First-principles data

DFT (PBEsol) gives BaB2S4 (Cc) a distance from barium to the closest atom in its first coordination shell of 3.181 angstrom and a distance from Ba to its farthest first-shell neighbor of 3.401 angstrom.

PET-OMat-S (machine-learned potential) gives PdRuSi (P-62m, No. 189) (remark: without LO-TO splitting) a maximum zone-center phonon frequency (no LO-TO splitting) of 392 cm-1.

MACE-MPA-0 (machine-learned potential) predicts that AlNSc3 (Pm-3m, No. 221) (at the lattice parameters of Sc3InN) has a bulk elastic modulus of 87 GPa.

DFT (PBE) predicts that GeO4Si (P-42_1m, No. 113) has a heat of formation of -2.09 eV per atom.

PET-OMAD-S (machine-learned potential) gives As3GaIn2 (Imm2, No. 44) a lowest ω_opt(Γ) (< 0 if imaginary) of 49.47 cm-1.

PBE+D3 gives GeSiSn2 (P-4m2, No. 115) (-1% (001) biaxial strain) a V/N of 28.4 Å^3/atom.

GFN1-xTB (tight binding) gives MoS4W (R3m, No. 160) (remark: doubtful: it relaxed to a cell whose proportions differ from the given one's by over 8%) a V/N of 17.2 Å^3/atom.

DFT (PBEsol) predicts that NbO6Pb2Sc (Amm2, No. 38) has a bulk elastic modulus of 109 GPa.

DFT-LDA predicts that L12 TiZn3 (Pm-3m) (+2% uniaxial strain along [110], other dimensions held) has a density of states within about 0.2 eV of the Fermi energy of 0.770 states/eV per atom, a Fermi-surface average of vF of 3.520 10⁵ m/s, a strain-induced change in total energy of 3.327 meV atom⁻¹ and an applied uniaxial stress (σ > 0 for tension) of 4.051 GPa.

PET-OMat-S (machine-learned potential) gives CuAu-ordered AsGa2Sb (+2% (001) biaxial strain) a strain-induced change in total energy of 5.478 meV atom⁻¹ and an avg. in-plane stress (+ = tension) of 1.575 GPa.

DFT-LDA predicts that cubic AlLaO3 (Pm-3m, No. 221) (-0.8% (001) biaxial strain) (remark: doubtful) has an orientationally averaged effective hole mass (harmonic average) of 0.885 m₀.

DFT (PBE) predicts that Al2C4Mo3Ti3 (P3m1, No. 156) (+2% (10-10) biaxial strain) has a lattice parameter c of 19.07 angstrom, a density of 5.758 g/cm^3, a mean distance to the closest neighbouring atom of 2.227 angstrom, a distance from molybdenum to the closest atom in its first coordination shell of 2.098 angstrom, a distance from Mo to its farthest first-shell neighbor of 2.244 angstrom and an ε⊥ (normal to the (10-10) plane) of -1.106 %.

r2SCAN meta-GGA predicts that AlAs2Ga2P (P3m1, No. 156) (+1.5% biaxial strain in (11-20), no Poisson relaxation) has an orientationally averaged effective hole mass (harmonic average) of 0.174 m₀, a strain-induced change in total energy of 5.800 meV atom⁻¹ and an avg. in-plane stress (+ = tension) of 2.730 GPa.

revPBE predicts that Cu2ScAlO4 (P-3m1) (remark: without LO-TO splitting) has a maximum zone-center phonon frequency (no LO-TO splitting) of 723 cm-1.

MACE-MPA-0 (machine-learned potential) predicts that Zr2TiVSi4 (Pmm2) has a heat of formation of -0.50 eV per atom.

DFT (PBEsol) gives ZrSi2O6 (C222) a V/N of 17.2 Å^3/atom.

rev-vdW-DF2 predicts that Br2Pb (P6_3mc, No. 186) has a calculated band-gap energy of 2.42 eV. In the lab, Br2Pb (Pnma) shows an optical gap of 3.93 eV (8 K, two-photon excitation spectroscopy).

DFT (PBE) predicts that PbZnSeTe (P3m1) has a calculated band-gap energy of 0.65 eV.

CHGNet 0.3.0 (machine-learned potential) predicts that a 2D form of As2Te3 (strained -0.8% along both in-plane axes) has a lowest ω_opt(Γ) (< 0 if imaginary) of 12.17 cm-1.

DFT (PBE) gives HoMo3Ni9 (Imm2, No. 44) a cell parameter a of 4.703 angstrom, a cell parameter along the b axis of 8.490 angstrom and a lattice parameter c of 8.494 angstrom.

HSEsol gives LaO3Rh (R-3c, No. 167) (at the lattice parameters of LaCoO3) a calculated minimum direct band gap of 2.256 eV. In the lab, unstrained LaO3Rh (Pnma) shows a band gap of 1.35 eV.

EAM (force field) predicts that AgCu4Pt (Cm, No. 8) has a V/N of 13.0 Å^3/atom.

PET-MAD-S 1.6 (machine-learned potential) gives Si (C2/m, No. 12) (+3.6% uniaxial strain parallel to [100]) (remark: without LO-TO splitting) a maximum zone-center phonon frequency (no LO-TO splitting) of 527 cm-1. In experiments on unstrained Si (diamond cubic, Fd-3m), the highest zone-centre phonon is 520.4 cm⁻¹ (Raman spectroscopy).

PBEsol+D3 gives kyanite (Al2O5Si) an electron effective mass of 0.41 m₀.